First-principles data

DFT-r2SCAN predicts that AlAgCs<sub>2</sub>C<sub>6</sub> (Imm2, #44) has a formation energy of 0.32 eV/atom.
r2SCAN+D4 predicts that H<sub>2</sub>S<sub>2</sub> (P2<sub>1</sub>, #4) has a formation energy of -0.07 eV/atom.
r2SCAN+rVV10 gives SnCdTl<sub>2</sub>Te<sub>4</sub> (I-42m, #121) a shear modulus of 14.8 GPa and a Young's modulus of 37.6 GPa.
HSEsol gives PtAgK<sub>2</sub>Cl<sub>6</sub> (P2<sub>1</sub>/c, #14) a volume of 24.8 Å³/atom.
DFT-r2SCAN predicts that Pd<sub>2</sub>Rh<sub>2</sub>V (Cmmm, #65) has a volume of 14.0 Å³/atom.
DFT-HSE06 predicts that CsReBr2Cl2 (C2/c) has a computed least direct gap of 3.12 eV.
HSE06+D3 predicts that pyrite-type PtO<sub>2</sub> has a computed least direct gap of 1.75 eV, a density of 13.16 g/cm³ and an energy above competing phases of 37 meV/atom. In the lab, PtO2 (P-3m1) shows a density of 10.2 g/cm³.
r2SCAN+rVV10 gives TiAc<sub>2</sub>SeS<sub>4</sub> (P2<sub>1</sub>, #4) a density of 6.15 g/cm³, an energy above competing phases of 14 meV/atom and a cohesive energy of 5.57 eV/atom.
DFT-PBE predicts that Co<sub>2</sub>CeB<sub>6</sub> (Immm, #71) has a density of 6.62 g/cm³, an energy above competing phases of 31 meV/atom, a cohesive energy of 6.27 eV/atom and a states at Fermi level of 0.75 per eV per atom.
DFT-r2SCAN gives AlNaCs<sub>2</sub>F<sub>6</sub> (P-6m2, #187) a magnetic moment of 0.00 μB/atom.
r2SCAN+U predicts that Fe<sub>3</sub>CsO<sub>4</sub> (I4<sub>1</sub>/amd, #141) has a density of 3.49 g/cm³ and an energy above competing phases of 94 meV/atom.
r2SCAN+U gives Ni<sub>3</sub>CaO<sub>4</sub> (Pm-3n, #223) a volume of 9.9 Å³/atom.
DFT-r2SCAN predicts that AgYAs (P4/nmm, #129) has a density of 6.82 g/cm³, an energy above competing phases of 88 meV/atom, a cohesive energy of 4.41 eV/atom and a states at Fermi level of 0.26 per eV per atom.
DFT-PBE predicts that Ta6Co7 (R-3m) has a volume of 13.7 Å³/atom.
DFT-r2SCAN gives MgKP (P6<sub>3</sub>/mmc, #194) a volume of 27.5 Å³/atom.
DFT-r2SCAN gives CoHfAs (Pnma, #62) a bulk modulus of 194 GPa.
PBE+U predicts that CrRuO4 (P2/c, no. 13) has a computed least direct gap of 0.17 eV.
r2SCAN+U+rVV10 gives FeCaO<sub>2</sub> (P-4m2, #115) a formation energy of -2.36 eV/atom.
DFT-r2SCAN gives WRe2Ni2Os (P21/m) a density of 17.91 g/cm³, a cohesive energy of 6.78 eV/atom and a states at Fermi level of 0.596 per eV per atom.
DFT-r2SCAN predicts that Mg<sub>2</sub>GdP<sub>2</sub> (P-3m1, #164) has a bulk modulus of 77 GPa.
r2SCAN+U+rVV10 gives Cr<sub>4</sub>Si<sub>3</sub>F<sub>24</sub> (R-3, #148) a largest atomic moment of 2.39 μB, a magnetisation of 0.21 T and a lead of parallel spins over the best other order of -1 meV per magnetic atom.
DFT-r2SCAN gives HgLuRbF<sub>6</sub> (P-6, #174) a formation energy of -3.13 eV/atom.
DFT-r2SCAN predicts that CaMgAgAu (F-43m) has a magnetic moment of 0.00 μB/atom.
r2SCAN+U gives NiLuO<sub>3</sub> (R3, #146) a volume of 10.6 Å³/atom. As measured, NiLuO3 (P21/c) has a volume of 10.31 Å³/atom (diffraction).